Computed values

rhombohedral CGeSi8 [R3m], pressure: 4 GPa | HSE | calculated E_g 0.00 eV
Mg2ZnCdSe4 [Cm], +3% biaxial strain in the (010) plane, other dimensions held | SOGGA | calculated E_g 1.25 eV
trigonal GaIn5S3Se3 [P3m1], biaxially strained by +2.25% in the (0001) plane | HSE06+D3(BJ) | calculated E_g 0.92 eV
rhombohedral CaH6Pd [R-3m] | DD-r2SCANH | calculated E_g 2.74 eV
rhombohedral Ge2La2Se [R-3m], pressure: 8 GPa | mBEEF | calculated E_g 0.00 eV
Nb3Cu2 [I4/mmm] | HISS | calculated E_g 0.00 eV
rhombohedral AlBN2 [R3m] | SOGGA11 | calculated E_g 2.99 eV
monoclinic ordered Mg0.5Cd0.5Se [Cm] | HSE | calculated E_g 2.43 eV
YPdAgGe2 [I-4m2] | r2SCAN+SOC | calculated E_g 0.00 eV
hexagonal NaPSn [P6_3mc] | HSE06+D3(BJ) | calculated E_g 1.05 eV; vs experiment: optical gap = 0.95 eV (from a Tauc plot for an indirect gap, at an unstated temperature, by diffuse reflectance)
hexagonal Ga2Sb [P6_3/mmc], under uniaxial strain of +2.4% in the [0001] direction | MVS | calculated E_g 0.00 eV
hexagonal AlAuN2Zr4 [P-6m2] | HSE | calculated E_g 0.00 eV
tetragonal ordered Mg0.5Zn0.5O [I4_1/amd], biaxially strained by -2.25% in the (001) plane | SCAN | calculated E_g 2.38 eV; vs experiment: Mg0.5Zn0.5O (alloy, P63mc): band gap = 4.5 eV (film)
rhombohedral BiCd2O6Y [R3] | QSGW | calculated E_g 3.47 eV
karelianite (O3V2) | rVV10 | calculated E_g 0.00 eV; vs experiment: O3V2 (phase not stated): band gap = 0.6 eV (approximate, insulating phase below about 150 K)
In4N2PAs [I-4] | r2SCAN+rVV10 | calculated E_g 0.00 eV
chalcopyrite CdGeP2 [I-42d], -2% biaxial strain in the (110) plane | GGA-PBEsol | calculated E_g 0.95 eV; vs experiment: unstrained CdGeP2 (chalcopyrite, I-42d): band gap = 1.72 eV
CoPt2Sn [P4/mmm] | HSE (remark: not the ground state) | calculated E_g 0.00 eV
hexagonal AgCu [P-6m2] | MS2 | calculated E_g 0.00 eV
orthorhombic Mg2O3V [Immm] | GGA-PBEsol | calculated E_g 1.07 eV
rhombohedral I6SnZr [R-3] | CAM-B3LYP | calculated E_g 4.33 eV
trigonal CdMg2O6Zn3 [P3m1], biaxially strained by -0.8% in the (10-10) plane | GGA-PBEsol | calculated E_g 1.34 eV
CuBi2MnO6 [C2/m] | r²SCAN (remark: not the ground state) | calculated E_g 0.67 eV
KAlSe2 [I-42d] | HSE | calculated E_g 3.70 eV
monoclinic ordered CdSe0.6Te0.4 [C2/m] | HSE | calculated E_g 0.00 eV; vs experiment: CdSe0.6Te0.4 (hexagonal, P63mc): band gap = 1.55 eV (film, optical absorption)
Pt2Cd [P-3m1] | HSE12 | calculated E_g 0.00 eV
tetragonal BiCa2Rb2Sb [P4mm], under uniaxial strain of -1.5% in the [100] direction | mTASK | calculated E_g 3.22 eV
tetragonal Ge2LaSiZn [I4mm] | r2SCAN+SOC | calculated E_g 0.00 eV
trigonal Ca2GeS3 [P-3m1] | HSE | calculated E_g 2.55 eV
rhombohedral ordered Mg0.4Zn0.6Se [R3m], using the Mg2Zn3S5 cell parameters | r2SCAN+D3(BJ) | calculated E_g 2.77 eV
chalcopyrite As2CdSn [I-42d], biaxially strained by -0.8% in the (110) plane | HSEsol | calculated E_g 0.21 eV; vs experiment: unstrained As2CdSn (chalcopyrite, I-42d): band gap = 0.26 eV (298 K)
trigonal ordered In0.5Ga0.5S [P3m1] | HSE06+D3(BJ) | calculated E_g 1.94 eV